Compound  Symmetry  Case  Theory  Average volume per atom [Å^3/atom]  experiment
wurtzite SiC  -  input structure: wurtzite (B4)  DFT-LDA  10.3  volume = 10.34 Å³/atom (diffraction)
MoWB  P3m1, no. 156  -  GGA-PBEsol  12.7  -